Computed values

When monoclinic Mo2NiP (molybdenum nickel phosphide) (space group C2/m) is calculated with PBE, the mean atomic volume is 13.2 Å3/atom.
We ran PET-OMat-S+D3(BJ) (machine-learned potential) on Ga2PAs (space group Cm) and found that its heat of formation is -0.34 eV/atom.
Experimentally, Co2FeSi (Fm-3m) has a = 5.64 Å (Heusler). When Co2FeSi (space group Fm-3m) is calculated with PBE, the lattice parameter a is 5.621 angstrom, the theoretical density is 7.548 g cm⁻³ and the ⟨d_NN⟩ is 2.434 angstrom.
When orthorhombic SnGeSeTe (space group Pmm2) (+1.5% (001) biaxial strain) is calculated with PBEsol, the d_max from Te to its first coordination shell is 3.100 angstrom and the out-of-plane strain normal to (001) is -1.101 %.
We ran GFN1-xTB (tight binding) on tetragonal SnSi4Ge5 (space group I-4m2) and found that its elastic constant C33 is 105.8 GPa, its elastic constant C44 is 39.16 GPa, its VRH Poisson's ratio is 0.301, its Vickers hardness (empirical model) is 5.116 GPa, its longitudinal sound speed in the polycrystalline material is 5.381 km/s and its transverse elastic wave velocity in the polycrystal is 2.870 km/s.
When monoclinic SnPtS4 (tin platinum sulfide) (space group C2/m) is calculated with optB88-vdW, the calculated lowest direct bandgap is 1.344 eV.
We ran r2SCAN on monoclinic HfWTe4 (hafnium tungsten telluride) (space group P2/m) and found that its density of states N(E) averaged over approximately E_F ± 0.2 eV is 0.555 states/eV per atom.
When TiSiO4 (space group I41md) is calculated with MACE-MPA-0 (machine-learned potential) (remark: without LO-TO splitting), the maximum zone-center phonon frequency (no LO-TO splitting) is 859 1/cm.
When orthorhombic Mo3ReS8 (molybdenum rhenium sulfide) (space group Pmm2) (-2% (010) biaxial strain) is calculated with r2SCAN+D3(BJ), the lattice parameter a is 3.099 angstrom, the b is 12.41 angstrom, the cell length c is 5.389 angstrom, the theoretical density is 5.852 g cm⁻³, the ⟨d_NN⟩ is 2.382 angstrom and the shortest Mo–neighbor distance in the first coordination shell is 2.386 angstrom.
Experiment gives unstrained Ga0.5In0.5As (alloy, F-43m) a band gap of 0.81 eV. When CuAu-I ordered InGaAs2 (space group P-4m2) (+0.8% (001) biaxial strain) is calculated with HSE06, the calculated electronic band gap is 0.64 eV.
When hexagonal Fe3TlSe3 (iron thallium selenide) (space group P63/m) (spin-restricted) is calculated with optB86b-vdW, the density of states N(E) averaged over approximately E_F ± 0.4 eV is 1.319 states/eV per atom.
When trigonal MoVS4 (molybdenum vanadium sulfide) (space group P-3m1) is calculated with optB86b-vdW (remark: doubtful: it includes the strain energy of another functional's geometry), the heat of formation is -1.06 eV/atom.
When Ge7Si (space group P3m1) is calculated with PBE, the lattice parameter a is 4.040 angstrom, the cell length c is 13.26 angstrom, the theoretical density is 4.753 g cm⁻³ and the ⟨d_NN⟩ is 2.465 angstrom.
When hexagonal BaCo9P5 (barium cobalt phosphide) (space group P63/mmc) is calculated with PBE, the lattice parameter a is 6.692 angstrom and the cell length c is 9.993 angstrom.
When rocksalt hafnium(IV) carbide (space group Fm-3m) (strained +2.25% in shear between [001] and [110]) is calculated with vdW-DF2 (remark: without LO-TO splitting), the maximum zone-center phonon frequency (no LO-TO splitting) is 389 1/cm.
When SrSe (Fm-3m) is measured, the smallest direct gap is 4.47 eV (NaCl structure, 2 K, at X). When rock-salt SrSe (space group Fm-3m) is calculated with GW (G0W0 from LDA), the calculated lowest direct bandgap is 3.923 eV.
We ran r2SCAN on monoclinic intermetallic Fe7Co5Ni2 (space group P2/m) (+2% (001) biaxial strain) and found that its magnetization M is 2.21 Bohr magnetons per atom.
As measured, unstrained SbSBr (Pnma) has a band gap of 2.2 eV. When orthorhombic antimony sulfide bromide (SbSBr) (space group Pnma) (+1.5% (001) biaxial strain) is calculated with PBE+D2, the calculated electronic band gap is 1.58 eV.
Measurements on SnPbS2 (Pnma) find an optical gap of 1.05 eV. When orthorhombic SnPbS2 (tin lead sulfide) (space group Imma) is calculated with HSEsol (remark: doubtful: the step to a band edge, which was taken from another method's bands, may not hold here), the calculated electronic band gap is 0.00 eV.
We ran PET-OMAD-S+D3(BJ) (machine-learned potential) on monoclinic In2Ga2Se3Te (space group Cm) (+1% (100) biaxial strain) and found that its mean atomic volume is 26.7 Å3/atom.
When WMoC (space group P3m1) (-3% uniaxial strain along [1-100]) is calculated with PET-OMat-S (machine-learned potential), the mean atomic volume is 12.4 Å3/atom.
We ran r2SCAN on Ba3Cr2Si4O14 (space group C2) and found that its maximum spin magnetic moment on a single atom is 2.890 μ_B.
We ran PBE+U on tetragonal GdSmB12 (gadolinium samarium boride) (space group P4/mmm) and found that its lattice parameter a is 5.818 angstrom and its cell length c is 4.114 angstrom.
When rhombohedral NiZnTi2O6 (nickel zinc titanium oxide) (space group R3) is calculated with SevenNet-0 (machine-learned potential), the elastic constant C44 is 40.76 GPa, the VRH Poisson's ratio is 0.349, the longitudinal sound speed in the polycrystalline material is 6.743 km/s, the transverse elastic wave velocity in the polycrystal is 3.248 km/s and the Debye temperature Θ_D from the average sound velocity is 496.1 K.
We ran PBEsol on orthorhombic Hf2Ti3N5 (hafnium titanium nitride) (space group Immm) and found that its mean atomic volume is 10.2 Å3/atom.
When orthorhombic intermetallic Fe2Co2PdNi3 (space group Pmm2) (+3% (001) biaxial strain) is calculated with PBEsol, the density of states N(E) averaged over approximately E_F ± 0.2 eV is 0.784 states/eV per atom, the spin polarisation near the Fermi level is -58.25 %, the maximum spin magnetic moment on a single atom is 2.941 μ_B, the E_strain is 14.64 meV per atom and the average in-plane normal stress (+ tensile, − compressive) is 6.482 GPa.
When trigonal LiCaGaAs2 (lithium calcium gallium arsenide) (space group P3m1) is calculated with PBEsol, the lattice parameter a is 4.158 angstrom, the cell length c is 6.948 angstrom, the theoretical density is 4.256 g cm⁻³, the ⟨d_NN⟩ is 2.564 angstrom, the shortest Ca–neighbor distance in the first coordination shell is 2.874 angstrom and the d_max from Ca to its first coordination shell is 3.340 angstrom.
Experiment gives YAlO3 (orthorhombic, Pnma) a density of 5.35 g/cm³ (single crystal, undoped). We ran PBEsol on rhombohedral yttrium monoaluminate (YAlO3) (space group R-3) and found that its lattice parameter a is 5.206 angstrom, its cell length c is 14.30 angstrom, its theoretical density is 4.863 g cm⁻³, its ⟨d_NN⟩ is 1.967 angstrom, its shortest O–neighbor distance in the first coordination shell is 1.916 angstrom and its d_max from O to its first coordination shell is 2.167 angstrom.
We ran PBEsol on monoclinic AlB4N3As2 (space group Cm) and found that its heat of formation is -0.37 eV/atom.
We ran PBEsol on Ir3Ge7 (space group Im-3m) (+0.5% uniaxial strain along [001]) and found that its density of states N(E) averaged over approximately E_F ± 0.4 eV is 0.204 states/eV per atom, its E_strain is 0.248 meV per atom and its longitudinal stress in uniaxial tension (+) or compression (−) is 1.171 GPa.
Experiment gives CdTe (F-43m) a Poisson's ratio of 0.4. Experiment gives CdTe (zincblende, F-43m) a longitudinal speed of sound of 3.4 km/s (300 K), a transverse speed of sound of 1.7 km/s (300 K) and a Debye temperature of 160 K (calorimetric, low-temperature limit). When wurtzite cadmium(II) telluride (space group P63mc) is calculated with PET-OMAD-S+D3(BJ) (machine-learned potential), the elastic constant C44 is 11.12 GPa, the VRH Poisson's ratio is 0.372, the longitudinal sound speed in the polycrystalline material is 3.185 km/s, the transverse elastic wave velocity in the polycrystal is 1.438 km/s and the Debye temperature Θ_D from the average sound velocity is 150.6 K.
We ran HSE06@PBE on tetragonal Sr2ZrSnO6 (strontium zirconium tin oxide) (space group I4/m) (-2.4% (100) biaxial strain) and found that its calculated electronic band gap is 6.33 eV.